First-principles data

- W₃VSe₄Te₄ (Pmm2): rVV10 cell volume per atom 24 Å³ per atom
- PbClBr (P3m1): rVV10 cell volume per atom 33 Å³ per atom
- Ga₂B₂N₂SbAs (Cm): PBEsol isotropic aggregate VP 6.286 km s⁻¹, shear sound speed (polycrystalline) 3.673 km s⁻¹, Debye temperature derived from elastic moduli 505.8 K
- Sc₃Pt₂ (P3̄m1): PET-MAD-S 1.6 (machine-learned potential) G_VRH 41.08 GPa, Hill Young's modulus EH 109.4 GPa, c11 160.2 GPa, c12 80.69 GPa, c13 84.96 GPa, c33 152.9 GPa
- Sc₂MnFeAu₈ (I4/mmm): r²SCAN+rVV10 mean density of states in a window of roughly ±0.4 eV centred on EF 0.389 states/eV per atom, spin polarization near the Fermi level -13.31 %, largest on-site spin moment 4.320 μB
- Ag₂Cu (I4/mmm): r²SCAN a-axis lattice constant 2.820 Å, lattice constant c 11.59 Å, density ρ 10.06 g/cm3, mean nearest-neighbour distance 2.701 Å
- LiYPtSn (F4̄3m): vdW-DF-cx heat of formation -0.9 eV atom⁻¹
- YZrIr₂Al (I4̄m2), [001] axis strained uniaxially by -1.2%: r²SCAN a-axis lattice constant 4.151 Å, lattice constant c 11.52 Å, density ρ 9.901 g/cm3, mean nearest-neighbour distance 2.711 Å, min. Al–1NN distance 2.621 Å, first-shell Al bond distance (max.) 2.935 Å
- hexagonal FeGe, -1.5% biaxial strain parallel to (101̄0): LAK mean density of states in a window of roughly ±0.2 eV centred on EF 0.454 states/eV per atom, spin polarization near the Fermi level 1.47 %, largest on-site spin moment 2.485 μB; vs experimental value: unstrained FeGe (hexagonal, P6/mmm): ordered moment 1.67 μB (for Fe, 4.2 K)
- KNa₂CuO₂ (I4/mmm): r²SCAN a-axis lattice constant 4.611 Å, lattice constant c 9.140 Å, density ρ 3.087 g/cm3, mean nearest-neighbour distance 2.141 Å
- antifluorite Na₂O: PBEsol lowest q = 0 optical phonon frequency ν_opt (minus sign if imaginary) 238.3 cm-1, Tr(κL)/3 at 300 K 8.027 W/m-K, average lattice thermal conductivity of the isotopically pure crystal at 300 K 8.028 W/m-K
- Sr₄Te₃ (R3̄m), under uniaxial strain of +2% in the [112̄0] direction, other dimensions fixed: PBEsol lowest q = 0 optical phonon frequency ν_opt (minus sign if imaginary) 37.08 cm-1
- NiAs-type AlAs (P63/mmc): PBEsol a-axis lattice constant 3.738 Å, lattice constant c 5.949 Å, density ρ 4.700 g/cm3, mean nearest-neighbour distance 2.621 Å; vs experimental value: AlAs (zincblende, F-43m): density 3.7 g/cm³ (298 K)
- HfTi₂SSe₅ (P3m1): PBEsol+SOC mean density of states in a window of roughly ±0.2 eV centred on EF 0.240 states/eV per atom
- Rb5AuI4 (I4/mmm), on the lattice of Cs5AuI4: HSE06 calculated bandgap energy 3.5 eV
- Ba₂MgInZn₂Ga₄ (C222), -1% biaxial strain parallel to (001): r²SCAN (remark: without LO-TO splitting) highest optical phonon frequency at Γ 246 cm-1
- PbCd₂SSe₂ (P3̄m1), using the PbSn₂SSe₂ cell parameters: LAK calculated bandgap energy 0.9 eV
- Cs₂CoS₂F (P3̄m1): SOGGA11 Debye temperature derived from elastic moduli 215.6 K
- GaB₄N₄P (R3m): AM05 mean density of states in a window of roughly ±0.2 eV centred on EF 0.037 states/eV per atom
- Sc₂In₂S (R3̄m): HSE06 heat of formation -1.0 eV atom⁻¹
- AlVO₄ (P2/c): r²SCAN (remark: doubtful) direction-averaged hole mass mh (harmonic mean) 1.044 m_0
- MgCd₂PbSSe₃ (Pm): PBEsol heat of formation -0.7 eV atom⁻¹
- Au₄Al₃ (I4/mmm), [110], [001] shear strain component = +5.4%: TASK mean density of states in a window of roughly ±0.2 eV centred on EF 0.131 states/eV per atom
- Al₄P₂AsSb (I4̄): GW (G0W0 from HSE06) calculated bandgap energy 2.1 eV
- ZnHfN₂ (R3̄m): PBEsol (remark: without LO-TO splitting) highest optical phonon frequency at Γ 631 cm-1
- Ti₃SeO₅ (P31m): rVV10 (remark: doubtful: the cell is unstable against strain in DFT) c11 113.4 GPa, c12 187.3 GPa, c13 6.19 GPa, c33 27.58 GPa, c44 -7.93 GPa
- WPd₂ (Immm), +3% biaxial strain parallel to (001): PET-MAD-S 1.6 (machine-learned potential) cell volume per atom 16 Å³ per atom
- L21 InLaAg₂: HSE06 lowest q = 0 optical phonon frequency ν_opt (minus sign if imaginary) 79.46 cm-1
- rutile-type RuO₂, [100] axis strained uniaxially by +1.5%: PBEsol cell volume per atom 10 Å³ per atom; vs experimental value: unstrained RuO2 (P42/mnm): volume 10.46 Å³/atom (diffraction)
- Ti₂Mo (I4/mmm): LDA mean density of states in a window of roughly ±0.2 eV centred on EF 1.611 states/eV per atom, mean Fermi speed 2.707 10⁵ m/s
- Ga₆PSb₅ (P3m1): PET-MAD-S 1.6 (machine-learned potential) cell volume per atom 27 Å³ per atom
- CdB₂GeO₆ (R3̄): rMGGAC electron band mass 0.48 m_0